First-principles data

Task: estimate the DFT-PBEsol result for InTe [Fm-3m].
Answer: cell volume per atom 29.2 A^3/atom
Experimentally, InTe (Fm-3m) has a volume of 29.22 Å³/atom (diffraction).

Q: What does SOGGA11 give for BaSiN₂ [I4̄2d]?
A: The cell volume per atom is 14.2 A^3/atom.
Experiment gives BaSiN2 (Cmce) a volume of 15.09 Å³/atom (150 K, diffraction).

Q: What does r2SCAN+rVV10 give for PtTa2S3Se3 [P3m1]?
A: The cell volume per atom is 20.9 A^3/atom.

Task: estimate the DFT (r2SCAN) result for calcium gold antimonide (CaAuSb) [P6₃mc].
Answer: cell volume per atom 25.1 A^3/atom
Experiment gives CaAuSb (P63/mmc) a volume of 23.85 Å³/atom (diffraction).

Q: What does PET-MAD-S 1.6 (machine-learned potential) give for calcium magnesium selenide (CaMgSe₂) [R3m]?
A: The cell volume per atom is 23.4 A^3/atom.

Task: estimate the HISS result for MoNi3 [Pm-3n].
Answer: cell volume per atom 11.4 A^3/atom
Measurements on MoNi3 (Pmmn) find a volume of 11.90 Å³/atom (diffraction).

Task: estimate the DFT (LDA) result for Cu₂HgGeTe₂SSe [Cm] (-2.4% uniaxial strain along [001]).
Answer: cell volume per atom 23.7 A^3/atom

Task: estimate the PET-OMAD-S (machine-learned potential) result for Nb2GaSb3 [P-4m2].
Answer: cell volume per atom 20.0 A^3/atom

Task: estimate the PET-OMAD-S (machine-learned potential) result for RbKNa₂MgZn₃P₄ [Cm].
Answer: cell volume per atom 22.0 A^3/atom

Task: estimate the DFT-PBEsol result for intermetallic Pt₅Cu₄ [I4/mmm] (remark: doubtful: two programs disagree under PBEsol).
Answer: cell volume per atom 13.6 A^3/atom

Q: What does MACE-MPA-0 (machine-learned potential) give for SrNi₂Si₂N [I4/mmm] (+1% uniaxial strain along [100])?
A: The cell volume per atom is 15.1 A^3/atom.

Task: estimate the MACE-MPA-0 (machine-learned potential) result for silver thallium telluride (AgTlTe) [Pnma].
Answer: cell volume per atom 29.4 A^3/atom
Experiment gives it a volume of 27.63 Å³/atom (diffraction).